Computed values

PBE+D3 predicts that Lu2PBi in R-3m has a ΔE_f of -1.19 eV atom⁻¹. PBEsol gives SiSn in P63mc a ΔE_f of 0.15 eV atom⁻¹. SCAN predicts that ordered Ge0.5Si0.5O2 in P-3m1 (remark: doubtful: it includes the strain energy of another functional's geometry) has a ΔE_f of -2.28 eV atom⁻¹. PBE+D3(BJ) gives BiSb3S6 in Cm a ΔE_f of -0.37 eV atom⁻¹. As measured, TiB2 (P6/mmm) has a formation enthalpy of -77.4 kcal/mol (298 K, oxygen bomb calorimetry). LDA gives AlB2-type TiB2 in P6/mmm a ΔE_f of -1.14 eV atom⁻¹. PBE predicts that Ca2Hg2CTe in P-6 has a ΔE_f of 0.02 eV atom⁻¹. SevenNet-l3i5+D3(BJ) (machine-learned potential) gives ZnTlScO4 in R3m a ΔE_f of -1.91 eV atom⁻¹. PET-OMAD-S (machine-learned potential) gives HgIn in R-3m a ΔE_f of -0.04 eV atom⁻¹. SCAN predicts that SnPbGe2 in R3m (remark: doubtful: it includes the strain energy of another functional's geometry) has a ΔE_f of 0.13 eV atom⁻¹. SevenNet-0 (machine-learned potential) predicts that NiCoPd in P3m1 has a ΔE_f of 0.10 eV atom⁻¹. PET-OMAD-S (machine-learned potential) gives LiCuI2 in Pmn21 a ΔE_f of -0.78 eV atom⁻¹. PBE+D3(BJ) predicts that W3SnS7Se in P3m1 has a ΔE_f of -0.64 eV atom⁻¹. MACE-MPA-0 (machine-learned potential) gives WCoNiSi6 in P3m1 a ΔE_f of -0.21 eV atom⁻¹. MACE-MPA-0 (machine-learned potential) predicts that Hf2Ti2CN in Pm has a ΔE_f of -0.97 eV atom⁻¹. MACE-MPA-0 (machine-learned potential) gives ZrSiS4 in R-3m (remark: doubtful: it relaxed to a cell whose proportions differ from the given one's by over 8%) a ΔE_f of -0.55 eV atom⁻¹. As measured, HfH2 (I4/mmm) has a formation enthalpy of -142 kJ/mol (H2 reaction calorimetry at 334 K). PBE predicts that fluorite HfH2 has a ΔE_f of -0.46 eV atom⁻¹. PBE gives ordered Zr0.5Ti0.5Se2 in Cmmm a ΔE_f of -1.08 eV atom⁻¹. LDA predicts that Al3B5Sb8 in Pm (remark: doubtful: it includes the strain energy of another functional's geometry) has a ΔE_f of 0.41 eV atom⁻¹. PET-OMat-S+D3(BJ) (machine-learned potential) gives ordered Ga0.625Al0.375Se in P3m1 a ΔE_f of -0.60 eV atom⁻¹. PBEsol gives Ta3Nb3CN2 in P3m1 a ΔE_f of -0.86 eV atom⁻¹. r²SCAN predicts that Ge3C in P-4m2 (remark: doubtful: it includes the strain energy of another functional's geometry) has a ΔE_f of 0.48 eV atom⁻¹. SevenNet-0 (machine-learned potential) gives Ga3AsP2 in P3m1 a ΔE_f of -0.40 eV atom⁻¹. PBE predicts that TiZrSi2O8 in I-4 has a ΔE_f of -2.88 eV atom⁻¹. PBE+D3(BJ) predicts that SnMoSe2Te2 in P-6m2 has a ΔE_f of -0.28 eV atom⁻¹. SevenNet-l3i5 (machine-learned potential) predicts that ordered Cd0.25Hg0.75Te in P-43m has a ΔE_f of -0.25 eV atom⁻¹. MACE-MPA-0 (machine-learned potential) predicts that HfGeO4 in P-4m2 has a ΔE_f of -2.53 eV atom⁻¹. rSCAN predicts that TaTi3Si2Ge2 in Pmmm (remark: doubtful: it includes the strain energy of another functional's geometry) has a ΔE_f of -0.41 eV atom⁻¹. AM05 gives cubic PbZrO3 (remark: doubtful: it includes the strain energy of another functional's geometry) a ΔE_f of -2.50 eV atom⁻¹. PBEsol gives ordered ZrAs1.25P0.75 in Pm (remark: doubtful: it includes the strain energy of another functional's geometry) a ΔE_f of -0.96 eV atom⁻¹. SevenNet-l3i5+D3(BJ) (machine-learned potential) gives Ba2AlTaO6 in P4/mmm a ΔE_f of -3.04 eV atom⁻¹. PBEsol gives Ga2InAlP4 in P3m1 a ΔE_f of -0.36 eV atom⁻¹. PBEsol gives LaGa6 in Pm-3m a ΔE_f of 0.28 eV atom⁻¹.